Simulation summary

## SnGe6Si3 (R3m), neutral Sn-on-Ge antisite (site 6 of 6), 30-atom cell
PBE results
remark: doubtful: it relaxed to a cell whose proportions differ from the given one's by over 8%
density of states within about 0.4 eV of the Fermi energy: 0.071 states/eV per atom

## GaInAsBi (R3m), (11-20) surface, 6.7 Å film
PBE results
γ$_{surf}$: 0.38 J/m²

## monoclinic Al$_2$Hf$_5$C$_3$ (C2/m, #12), Zn at the Al position, 1 of 6 replaced
PBE results
lattice parameter along the a axis: 5.688 Å
b: 3.284 Å
cell parameter along the c axis: 17.12 Å
mean dopant-site bond length (CN = 12): 3.145 Å
per-atom volume change ΔV/V$_0$: -0.048 %

## trigonal Sr$_2$BaO$_3$ (P$\bar{3}$m1, #164), (10$\bar{1}$0) surface, 6.4 Å slab
PBEsol results
calculated lowest direct band-gap energy E$_{dir}$: 0.631 eV

## cubic HfSiO$_4$ (F$\bar{4}$3m, #216)
PBEsol results
lattice parameter along the a axis: 8.206 Å

## MgO (Fm-3m), (110) surface, 14.9 Å film
r²SCAN+D4 results
calculated bandgap: 2.72 eV
measured: bulk MgO (Fm-3m): band gap = 7.8 eV

## rhombohedral ordered AlP$_{0.5}$As$_{0.5}$ (R3m, #160), (11$\bar{2}$0) surface, 13.9 Å slab
HSE06 results
calculated bandgap: 1.60 eV

## monoclinic ZnP$_2$O$_6$ (C2/c, #15), (001) surface, 4.7 Å slab
PBE results
electron affinity: 5.56 eV

## rhombohedral Sn$_2$Pb$_3$SSe$_4$ (R3m, #160)
r2SCAN results
calculated largest gap near E$_F$: 0.340 eV
calculated ε(lowest unoccupied) − ε(highest occupied): 0.340 eV

## trigonal Te, (0001) surface, 4.0 Å slab
PBE results
vacuum work function: 4.24 eV
measured: Te (A8, P3121): work function = 4.76 eV (photoelectric)

## c-Si, neutral lattice vacancy, supercell of 32 atoms
r2SCAN results
remark: doubtful
net spin magnetization integrated over the cell: 2 Bohr magnetons

## hexagonal AgYMg (P$\bar{6}$2m, #189), (10$\bar{1}$0) surface, 19.6 Å slab
PBEsol results
vacuum work function: 3.28 eV

## ordered Si$_{0.5}$Ge$_{0.5}$C, two-dimensional (2D) nanosheet
revTPSS results
ionisation energy: 4.96 eV

## hexagonal BiHg$_2$K$_2$Sb (P$\bar{6}$m2, #187), In at the Hg position (next to 3 Sb), 1 of 8 replaced
PBE results
remark: doubtful: it includes the strain energy of another functional's geometry
substitutional energy: 0.41 eV

## trigonal TiHf$_2$Se$_6$ (P$\bar{3}$m1, #164), neutral Se-site vacancy (site 2 of 3), supercell size: 36 atoms, reference: pure elements
PET-OMat-S (machine-learned potential) results
remark: doubtful: it includes the strain energy of another functional's geometry
formation energy: 2.05 eV

## monoclinic Al$_8$Co$_3$ (C2/m, #12), (100) surface, 8.1 Å slab
LDA results
γ$_{surf}$: 1.05 J/m²